Computed values

Formula; Space group; System; measured; Theory; Average volume per atom [Å^3/atom]
VRe; No. 11; -; -; SOGGA; 13.6
post-perovskite manganese(III) oxide; -; -; Mn2O3 (Ia-3): volume = 10.44 Å³/atom (diffraction); GGA-PBEsol; 9.1
Ca2ScAg4Ge3; P-4m2; -; -; MACE-MPA-0 (machine-learned potential); 21.8
ZrSnSe2S2; No. 81; +0.8% isotropic strain within the (110) plane; -; SevenNet-0 (machine-learned potential); 33.2
SnTeS4; No. 2; -0.5% isotropic strain within the (100) plane; -; SevenNet-l3i5+D3(BJ) (machine-learned potential); 23.4
zircon-type gadolinium vanadate; -; -; volume = 13.86 Å³/atom (293 K, diffraction); MACE-MPA-0+D3(BJ) (machine-learned potential); 14.0
A15 Ta3Au; No. 223; -; volume = 17.78 Å³/atom (diffraction); r2SCAN meta-GGA; 17.7
Co4IrPtNi2Al8; No. 42; -; -; r2SCAN meta-GGA; 12.2
CsRb2MnO4; No. 82; -; -; GGA-PBEsol; 22.8
Cu4Zn5; No. 139; +2% isotropic strain within the (001) plane; -; r2SCAN meta-GGA; 12.8
Mo3Te4; No. 148; +2% strain applied along the [0001] axis; unstrained Mo3Te4 (R-3): volume = 24.94 Å³/atom (293 K, diffraction); GGA-PBEsol; 24.9
C2H12Ga2N2; No. 14; at p = 4 GPa; -; rVV10; 7.9